Calculated properties

Sc2SiGe (space group Amm2), +2.25% shear strain between [010] and [001] | N12-SX | electronic density of states near the Fermi level (within about 0.2 eV) 0.369 states/eV per atom | mean Fermi speed 6.178 10⁵ m/s
Cu5Ge (space group R32, No. 155), biaxially strained by +1.6% in the (0001) plane | r2SCAN | electronic density of states near the Fermi level (within about 0.2 eV) 0.294 states/eV per atom | E_strained − E_unstrained 5.009 meV/atom | average in-plane stress (tensile positive) 3.918 GPa
Cu3Si (space group P4/mmm, No. 123) | LDA (VWN) | electronic density of states near the Fermi level (within about 0.2 eV) 0.258 states/eV per atom | mean Fermi speed 8.723 10⁵ m/s
quaternary Heusler SnNiCoMn (space group F-43m, No. 216) | r2SCAN | electronic density of states near the Fermi level (within about 0.2 eV) 0.241 states/eV per atom | mean Fermi speed 7.343 10⁵ m/s | spin polarization P close to the Fermi level 29.21 % | largest on-site spin moment 3.877 μB
Ir2MoTa (space group I-4m2, No. 119) | optB88-vdW | electronic density of states near the Fermi level (within about 0.2 eV) 0.895 states/eV per atom | mean Fermi speed 4.129 10⁵ m/s
Nb3Pd2 (space group I4/mmm), +1.5% biaxial strain in the (001) plane | r2SCAN | electronic density of states near the Fermi level (within about 0.2 eV) 0.791 states/eV per atom | E_strained − E_unstrained 8.150 meV/atom | average in-plane stress (tensile positive) 5.009 GPa
ReTiSeTe3 (space group P3m1, No. 156) | r2SCAN | electronic density of states near the Fermi level (within about 0.2 eV) 0.471 states/eV per atom | spin polarization P close to the Fermi level 6.42 %
Sc4SbS4 (space group I4/m, No. 87) | TM | electronic density of states near the Fermi level (within about 0.2 eV) 0.283 states/eV per atom
InCu5 (space group P-62m, No. 189) | MS-B86bl | electronic density of states near the Fermi level (within about 0.2 eV) 0.293 states/eV per atom
C15 Co2Zr (space group Fd-3m, No. 227) | vdW-DF-cx | electronic density of states near the Fermi level (within about 0.2 eV) 1.240 states/eV per atom
Cd4Pt2InAl (space group P-6m2) | SG4 | electronic density of states near the Fermi level (within about 0.2 eV) 0.217 states/eV per atom
CuNi7 (space group Fm-3m, No. 225) | SCAN | electronic density of states near the Fermi level (within about 0.2 eV) 1.063 states/eV per atom | spin polarization P close to the Fermi level -75.07 % | largest on-site spin moment 0.752 μB
In2Al2N2PAs (space group Pmm2, No. 25), biaxially strained by +1% in the (100) plane | PBEsol | electronic density of states near the Fermi level (within about 0.2 eV) 0.227 states/eV per atom | E_strained − E_unstrained 1.420 meV/atom | average in-plane stress (tensile positive) 1.260 GPa
Ir4YSc (space group F-43m, No. 216) | r2SCAN+SOC | electronic density of states near the Fermi level (within about 0.2 eV) 0.705 states/eV per atom
ZnHfTi2 (space group I4/mmm, No. 139), cell parameters taken from Ti2NbZn | rev-vdW-DF2 | electronic density of states near the Fermi level (within about 0.2 eV) 0.800 states/eV per atom | mean Fermi speed 2.370 10⁵ m/s
SnCuAg2 (space group Imm2, No. 44) | rSCAN | electronic density of states near the Fermi level (within about 0.2 eV) 0.242 states/eV per atom | mean Fermi speed 9.688 10⁵ m/s
ZrYB4 (space group Immm, No. 71) | vdW-DF-cx | electronic density of states near the Fermi level (within about 0.2 eV) 0.219 states/eV per atom
SrAg2GaGe (space group I4mm) | r2SCAN+D3(BJ)-ATM | electronic density of states near the Fermi level (within about 0.2 eV) 0.364 states/eV per atom | direction-averaged ω_p 5.556 eV | unscreened plasma energy in the basal plane 4.742 eV | Drude ħω_p (c-axis component) 6.902 eV | bulk resistivity × MFP, directional mean 14.21 10⁻¹⁶ Ω m² | in-plane ρλ product 17.59 10⁻¹⁶ Ω m²
In2TaTi3 (space group P-3m1, No. 164) | HSE06 | electronic density of states near the Fermi level (within about 0.2 eV) 0.550 states/eV per atom | Hill shear modulus 57.13 GPa | isotropic Young's modulus in the Voigt–Reuss–Hill (VRH) scheme 149.7 GPa | C11 213.1 GPa | C12 118.2 GPa | C13 70.50 GPa
TaCoNiCu (space group Pmmm), on the lattice of TaRuNiCu | r2SCAN+rVV10 | electronic density of states near the Fermi level (within about 0.2 eV) 1.225 states/eV per atom | mean Fermi speed 1.930 10⁵ m/s | largest on-site spin moment 0.000 μB
D022 Mn3Ge | r2SCAN (remark: not the ground state; doubtful) | electronic density of states near the Fermi level (within about 0.2 eV) 0.329 states/eV per atom
Mo (space group R-3m, No. 166) | PBEsol | electronic density of states near the Fermi level (within about 0.2 eV) 1.278 states/eV per atom | mean Fermi speed 4.277 10⁵ m/s | direction-averaged ω_p 7.202 eV | unscreened plasma energy in the basal plane 7.615 eV | Drude ħω_p (c-axis component) 6.294 eV | bulk resistivity × MFP, directional mean 5.062 10⁻¹⁶ Ω m² [lab value: Mo (Im-3m): plasma energy = 7.2 eV (295 K, Drude fit), plasma energy = 7.5 eV, product of resistivity and mean free path = 6.2 10⁻¹⁶ Ω m² (film, 295 K, by Fuchs' model, Fuchs-Sondheimer fit of resistivity against thickness)]
ZnNiPtCd (space group I-4m2, No. 119) | rSCAN | electronic density of states near the Fermi level (within about 0.2 eV) 0.327 states/eV per atom | mean Fermi speed 8.079 10⁵ m/s
AgTi (space group Pmma, No. 51), +2.4% biaxial (010) strain at constant perpendicular cell length | LDA+SOC | electronic density of states near the Fermi level (within about 0.2 eV) 1.470 states/eV per atom | largest on-site spin moment 0.441 μB | largest single-atom μ_orb (magnitude) 0.006 μB
TaYB4 (space group P6/mmm, No. 191), cell parameters taken from YVB4 | LDA | electronic density of states near the Fermi level (within about 0.2 eV) 0.135 states/eV per atom
NbTiY2Ge2 (space group P-4m2, No. 115), cell parameters taken from Sc2TiNbGe2 | HSE06 | electronic density of states near the Fermi level (within about 0.2 eV) 0.405 states/eV per atom | spin polarization P close to the Fermi level 37.07 % | largest on-site spin moment 0.240 μB
SnZr3 (space group I4/mmm) | MS-B86bl | electronic density of states near the Fermi level (within about 0.2 eV) 0.984 states/eV per atom | mean Fermi speed 3.278 10⁵ m/s
Zn3Pt2Sc (space group P6/mmm, No. 191) | PBEsol | electronic density of states near the Fermi level (within about 0.2 eV) 0.548 states/eV per atom | Hill shear modulus 53.89 GPa | isotropic Young's modulus in the Voigt–Reuss–Hill (VRH) scheme 144.2 GPa | C11 207.4 GPa | C12 113.3 GPa | C13 104.4 GPa
AuMg3N (space group Pm-3m, No. 221) | rev-vdW-DF2 | electronic density of states near the Fermi level (within about 0.2 eV) 0.264 states/eV per atom
InCaGe (space group C2/m, No. 12) | mBEEF | electronic density of states near the Fermi level (within about 0.2 eV) 0.267 states/eV per atom
HfNb5 (space group Cmmm) | r2SCAN | electronic density of states near the Fermi level (within about 0.2 eV) 1.489 states/eV per atom | Hill shear modulus 29.72 GPa | isotropic Young's modulus in the Voigt–Reuss–Hill (VRH) scheme 83.88 GPa | VRH Poisson's ratio 0.411 | aggregate compressional wave velocity V_P 4.542 km/s | transverse wave speed c_T in a polycrystalline solid 1.764 km/s
Hf3S2 (space group I4/mmm, No. 139) | rVV10 | electronic density of states near the Fermi level (within about 0.2 eV) 0.317 states/eV per atom | Hill shear modulus 63.12 GPa | isotropic Young's modulus in the Voigt–Reuss–Hill (VRH) scheme 153.6 GPa | C11 216.5 GPa | C12 116.5 GPa | C13 55.24 GPa